{"formula": "Zn₅GeF₁₂", "sg": "C2/m", "xc": "DFT-HSE06", "calculated band gap [eV]": 4.73}
{"formula": "CuZn10InS12", "sg": "P31m", "xc": "r2SCANh", "calculated band gap [eV]": 1.54}
{"formula": "Rb₇Al₆Si₆", "sg": "I4mm", "xc": "r2SCAN+rVV10", "calculated band gap [eV]": 0.00}
{"formula": "SnGe₉", "sg": "I4̄", "xc": "DFT-HSE06", "calculated band gap [eV]": 0.50, "experiment": "Ge0.9Sn0.1 (alloy, Fd-3m): smallest direct gap = 0.53 eV (film, 59 nm, 82 K, photovoltage spectroscopy)"}
{"formula": "Zn3Sn2Ge5P6", "sg": "I-43m", "xc": "DFT-HSE06", "calculated band gap [eV]": 1.37}
{"formula": "Cs₂PbW₃O₁₂", "sg": "P2₁3", "xc": "DFT-HSE06", "calculated band gap [eV]": 3.89}
{"formula": "Lu₂S₃", "sg": "R3̄c", "xc": "GW (G0W0@r2SCAN)", "calculated band gap [eV]": 4.07, "experiment": "band gap = 3.18 eV (corundum)"}
{"formula": "RbLiO", "sg": "P4/nmm", "xc": "DFT-HSE06", "calculated band gap [eV]": 1.75}
{"formula": "GeB₄O₇", "sg": "Pmn2₁", "case": "start: r²SCAN", "xc": "GW (G0W0@r2SCAN)", "calculated band gap [eV]": 6.82}
{"formula": "Li₂Ba₂AgAsTe₂", "sg": "P6₃mc", "xc": "DD-RSH-CAM with spin-orbit coupling", "calculated band gap [eV]": 1.23}
{"formula": "BiReO₅", "sg": "P1̄", "xc": "rev-vdW-DF2", "calculated band gap [eV]": 2.33}
{"formula": "Na₂TeO₄", "sg": "Pbcn", "xc": "DFT-HSE06", "calculated band gap [eV]": 3.89}